[DFT-LDA] melonite (NiTe₂), uniaxial strain ε = -3% along [0001]: volume per atom = 21 Å^3/atom [expt.: unstrained NiTe2 (P-3m1): volume 22.94 Å³/atom (diffraction)]
[BLYP] Ir₂NbZr [#38]: E_f = -0.8 eV per atom
[DFT (PBE)] SnNbBa₂O₆ [#123], -1.5% biaxial strain parallel to (001): lattice constant a = 4.139 Å, unit cell dimension c = 8.569 Å, density ρ = 6.587 g/cm3, mean distance to the closest neighbouring atom = 2.215 Å, distance from niobium to the closest atom in its first coordination shell = 1.981 Å, longest Nb bond length in the first coordination shell = 2.069 Å
[DFT (PBE)] AlGaYN₃ [#8], uniaxial strain ε = +3% along [100]: strain energy = 5.811 meV atom⁻¹, longitudinal stress in uniaxial tension (+) or compression (−) = 4.919 GPa
[vdW-DF2] trigonal Te [#154] (remark: doubtful: it relaxed to a cell whose proportions differ from the given one's by over 8%; without LO-TO splitting): highest-frequency Γ mode without LO–TO splitting = 117 cm^-1 [expt.: highest zone-centre phonon 142 cm⁻¹ (Raman)]
[r2SCAN meta-GGA] SnSi₂ [#156]: Debye characteristic temperature from elastic data = 397.8 K
[PBE+D3(BJ)] Zr₄S₃Se₅ [#156]: volume per atom = 23 Å^3/atom
[HSE06@PBE] hexagonal WO₃ [#191]: calculated band gap = 2.2 eV [expt.: WO3 (hexagonal, P6/mmm): optical gap 3.17 eV (nanostructure, hydrothermal nanosheet film grown with 20% ethanol, UV-Vis Tauc plot)]
[DFT (PBEsol)] α-WP₂, +1% biaxial strain in (010), no Poisson relaxation: mean distance to the closest neighbouring atom = 2.399 Å, distance from tungsten to the closest atom in its first coordination shell = 2.479 Å, longest W bond length in the first coordination shell = 3.151 Å
[DFT (PBEsol)] KYHf2O6 [Fm-3m]: electron effective mass = 0.52 m0
[DFT (PBEsol)] Al₄CoIr [#65], uniaxial strain ε = -1.5% along [100]: longest Ir bond length in the first coordination shell = 2.668 Å, average transverse strain = 0.359 %
[r2SCAN meta-GGA] Mo4SSe7 [P3m1], -2.4% biaxial strain in the (0001) plane: calculated direct band gap = 1.389 eV